Computed values

With DFT (r2SCAN), we obtain for Ba$_{8}$NiAgAu$_{2}$ intermetallic in P2/m, No. 10 an avg. Bader vol. (Ba) of 45.2 Å3, an avg. Bader vol. (Ni) of 46.3 Å3, an avg. Bader vol. (Ag) of 57.2 Å3 and an avg. Bader vol. (Au) of 55.4 Å3.
Calculations on rubidium lanthanum bismuth sulfide (Rb$_{3}$LaBi$_{2}$S$_{6}$) in C2/m, No. 12 with r2SCAN+rVV10 yield a Pugh's ratio B/G of 1.80, a longitudinal wave velocity of 3.98 km s⁻¹, a sound velocity v$_{T}$ (shear mode) of 2.25 km s⁻¹, an average sound velocity of 2.50 km s⁻¹, a θ$_{Debye}$ of 242 K and a κ$_{ph}$,min of 0.50 W/mK.
With DFT (r2SCAN), we obtain for MoFeRuZn intermetallic in F$\bar{4}$3m, No. 216 a nearest-neighbour bond length d(Fe–Zn) of 2.61 Å, a nearest-neighbour bond length d(Mo–Fe) of 2.61 Å and a nearest-neighbour bond length d(Mo–Ru) of 2.61 Å.
With r2SCAN+rVV10, we obtain for francium lanthanum bromide (Fr$_{3}$LaBr$_{6}$) in P4$_{2}$/m, No. 84 an avg. Bader vol. (Fr) of 43.2 Å3, an avg. Bader vol. (La) of 21.4 Å3 and an avg. Bader vol. (Br) of 42.4 Å3.
In the lab, Pb2TiO(SeO3)2ClF (P21) shows a density of 5.867 g/cm³ (monoclinic, calculated from X-ray cell). With DFT (r2SCAN), we obtain for Pb$_{2}$TiO(SeO$_{3}$)$_{2}$ClF in P2$_{1}$, No. 4 an energy above hull (E$_{hull}$) of 0.0 meV atom⁻¹, an atomisation energy per atom of 4.40 eV atom⁻¹, a density of 5.79 g cm⁻³ and an energy of formation including the spin-orbit interaction of -1.676 eV atom⁻¹.
Calculations on MgRh$_{3}$ intermetallic in I4/mmm, No. 139 with DFT (r2SCAN) yield a hyperbolic bandwidth of 0.00 eV and a mean ε2 over 800–2500 nm (interband only, no Drude term) of 66.
As measured, Mg(BH4)2 (P42nm) has a bulk modulus of 28.5 GPa (powder, X-ray diffraction under pressure). With DFT (r2SCAN), we obtain for Mg(BH4)2 in P42nm a pressure derivative of the band gap of -79.2 meV/GPa, a computed band gap volume deformation potential of 2.31 eV, a computed a$_{V}$ (lowest direct gap) of 2.31 eV and a modulus of hydrostatic compression of 29.2 GPa.
Calculations on Ba$_{5}$RhAg$_{2}$ intermetallic in C2/c, No. 15 with DFT (r2SCAN) yield a computed electronic band gap of 0.0 eV.
Calculations on titanium tantalum nitride (Ti$_{4}$TaN$_{4}$) in I4/m, No. 87 with DFT (r2SCAN) (remark: metallic, and in good metals electrons carry most of the heat) yield a Pugh's ratio B/G of 1.68, a longitudinal wave velocity of 8.07 km s⁻¹, a sound velocity v$_{T}$ (shear mode) of 4.65 km s⁻¹, an average sound velocity of 5.16 km s⁻¹, a θ$_{Debye}$ of 699 K and a κ$_{ph}$,min of 2.0 W/mK.
With DFT (r2SCAN), we obtain for CaAl2Si2 in P-3m1 an avg. Bader vol. (Ca) of 14.3 Å3, an avg. Bader vol. (Al) of 8.3 Å3 and an avg. Bader vol. (Si) of 37.2 Å3.
Calculations on Ga2Al in Cmmm with DFT (r2SCAN) yield a lightness (L*) of 98, a redness (a*) of 0.00, a color parameter b* of 0.00 and a C* value in CIELAB color space of 0.00.
Calculations on C$_{17}$H$_{19}$IrOS in P$\bar{1}$, No. 2 with r2SCAN+rVV10 yield a nearest-neighbour bond length d(H–C) of 1.08 Å, a nearest-neighbour bond length d(C–O) of 1.22 Å, a first-neighbor distance r(C–C) of 1.38 Å, a nearest-neighbour bond length d(C–S) of 1.83 Å and a nearest-neighbour bond length d(Ir–C) of 2.04 Å.